First-principles data

Li2RaEuH6 (space group No. 123) / r2SCAN / crystal density: 5.44 g cm⁻³ / energy of cohesion: 2.64 eV per atom
CsKHg2F6 (space group No. 123) / r2SCAN / formation enthalpy: -2.2 eV per atom
BOF (space group No. 173) / r2SCAN+rVV10 / V/N: 10 Å^3/atom
MnC3Se (space group No. 164) / r2SCAN+rVV10 / magnetization M: 0.0 μB per atom
Si3H3OBr7·2H2O (space group No. 1) / r2SCAN+D4 / crystal density: 2.63 g cm⁻³ / ΔE vs. competing phases: 162 meV atom⁻¹
Zn3Ta2O8 (space group No. 15) / r2SCANh / V/N: 11 Å^3/atom; vs lab value: volume 12.26 Å³/atom (diffraction)
FeSnF7 (space group No. 36) / PBE / highest magnetic moment on any atom: 3.85 Bohr magnetons / saturation magnetic polarisation Js: 0.00 T / lowest energy among non-FM spin configurations, referenced to FM: -191 meV per magnetic atom
PbSb2O6 (space group No. 162) / AFQMC on cohesion (against r2SCAN) / ΔE_coh (AFQMC − DFT): 0.03 eV per atom
Ba2ZnO3 (space group Cmcm) / HSE06 / calculated minimum direct energy gap: 4.47 eV
Zr6SnSb (space group No. 200) / r2SCAN / magnetization M: 0.0 μB per atom
CdZnAsBr7 (space group P63mc) / r2SCAN+D4 / formation enthalpy: -0.7 eV per atom
LaPtSn (space group No. 36) / r2SCAN / formation enthalpy: -1.1 eV per atom